Simulation summary

LiTiRhPb [F$\bar{4}$3m], at 5 GPa
functional: DD-r²SCANH
theoretical minimum direct energy gap: 1.832 eV

Mg$_6$ZnS$_2$Se$_5$ [R3m]
functional: PET-OMAD-S (machine-learned potential)
elastic stiffness constant C$_{44}$: 12.67 GPa
ν$_{VRH}$: 0.363
isotropic aggregate V$_P$: 4.667 km/s
speed of sound (shear waves, polycrystal): 2.163 km/s
Debye temperature Θ$_D$ from the average sound velocity: 249.7 K

Cu$_3$AsS$_4$ [P$\bar{4}$3m], +2.4% equibiaxial strain in (001)
functional: HSE
remark: doubtful
theoretical minimum direct energy gap: 0.796 eV
measured: unstrained Cu3AsS4 (Pmn21): smallest direct gap 1.44 eV (optical and photocurrent spectra)

CsKNa2Te2 [P4mm], +1.2% biaxial strain in the (110) plane
functional: HSE
remark: without LO-TO splitting
top zone-centre optical mode: 175 cm⁻¹

ScAlCl$_6$ [C2], lattice parameters set to YAlCl$_6$ values
functional: TASK
theoretical minimum direct energy gap: 4.735 eV

L12 TiIr3 [Pm-3m]
functional: PET-OMat-S (machine-learned potential)
softest optical mode frequency at q = 0 (negative if unstable): 123.1 cm⁻¹

Zr3NbGa2C2 [P3m1]
functional: HSEsol
theoretical energy gap: 0.00 eV

Sn$_2$TiO$_4$ [P$\bar{3}$m1]
functional: GGA-PBEsol
remark: without LO-TO splitting
top zone-centre optical mode: 693 cm⁻¹